Computed values

Crystal  Space group  System  Theory  Remark  Result  measured
CaMg5P4  No. 164  +1.6% isotropic strain within the (0001) plane  r2SCAN  -  frequency of the lowest Γ-point optical mode (negative values denote imaginary frequencies) 86.72 cm-1; average high-frequency dielectric constant 7.461; n_avg (long-wavelength limit, mean over directions) 2.731; double refraction (ne − no) 0.065  -
Al3P2Bi  No. 115  same cell size and shape as Al3P2Sb  r²SCAN0  -  computed band gap 1.46 eV  -
Co4PtAl5  P4/mmm  +2.25% shear strain between [110] and [001]  r2SCAN  -  frequency of the lowest Γ-point optical mode (negative values denote imaginary frequencies) 59.49 cm-1  -
IrIn6  No. 123  (110) biaxial strain, ε∥ = +3%, ε⊥ = 0  r²SCAN+SOC  -  density of states N(E) averaged over approximately EF ± 0.2 eV 0.484 states/eV per atom  -
Be4TeO7  No. 216  -  PBEsol  without LO-TO splitting  highest phonon wavenumber at q = 0 (without LO–TO splitting) 965 cm-1  -
Cd6MgS7  No. 160  -  r2SCAN  -  Debye temperature ΘD from the average sound velocity 229.5 K  -
TiZn  No. 65  -  HSE06  -  density of states N(E) averaged over approximately EF ± 0.4 eV 0.379 states/eV per atom  -
Ni2CuGa  P4/mmm  -  HSE06  -  elastic stiffness constant C33 225.3 GPa; elastic stiffness constant C44 117.7 GPa; Poisson's ratio (Hill) 0.300; isotropic aggregate VP 5.543 km/s; polycrystalline transverse sound velocity 2.960 km/s; Debye temperature ΘD from the average sound velocity 436.5 K  -
SrMgGa3  I-4m2  -  HSE12  -  incompressibility 50 GPa  -
BeZn5S4Se2  No. 156  -  HSE06  -  computed band gap 2.98 eV  -
V5Si  R-3m  -  r2SCAN  -  V/N 13.3 Å³/atom  -
VIrPd  P63/mmc  -  PBEsol  -  enthalpy of formation -0.20 eV atom⁻¹  -
TiV2Si2  P4/mbm  -  SOGGA11  -  enthalpy of formation -0.55 eV atom⁻¹  -
Sr3SiO5  P-43m  -  rigid-ion Morse (force field)  -  V/N 16.5 Å³/atom  Sr3SiO5 (P4/ncc): volume 14.44 Å³/atom (diffraction)
B3N2Sb  No. 155  -  rev-vdW-DF2  -  elastic stiffness constant C13 4.97 GPa; elastic stiffness constant C33 28.02 GPa; elastic stiffness constant C44 0.48 GPa; Poisson's ratio (Hill) 0.268  -
CaAgRhH6  No. 216  ε_[001] = +0.75%, uniaxial  r2SCAN  -  strain-induced change in total energy 0.123 meV atom⁻¹; uniaxial tensile stress (negative in compression) 0.549 GPa  -
Ba2MgS2I2  No. 139  -  LAK  -  V/N 33.0 Å³/atom  -
Fr3OBr  P63/mmc  -  r2SCAN  -  enthalpy of formation -1.49 eV atom⁻¹  -
Zn6ZrO8  No. 225  -  r²SCAN+D3(BJ)  -  low-frequency dielectric constant 24.7  -
Rb2AlF6  No. 164  -  SevenNet-l3i5 (machine-learned potential)  -  incompressibility 24 GPa  -
Mg2PtAg  No. 225  -  r2SCAN  -  enthalpy of formation -0.59 eV atom⁻¹  -
Nb5Mo  No. 65  -  r2SCAN  -  volumetric mass density 8.838 g/cc; mean NN distance 2.806 Å; cell length a 4.623 Å; cell length b 13.93 Å; unit cell dimension c 3.270 Å; avg. NN distance at the Mo site (8 neighbors) 2.806 Å  -
Hf3In2Al  No. 123  -  HSE06  -  frequency of the lowest Γ-point optical mode (negative values denote imaginary frequencies) 63.75 cm-1  -
cristobalite-type BAsO4  I-4  +2.4% biaxial strain in the (110) plane  PET-MAD-S 1.6 (machine-learned potential)  -  V/N 11.9 Å³/atom  unstrained BAsO4 (I-4): volume 11.26 Å³/atom (diffraction)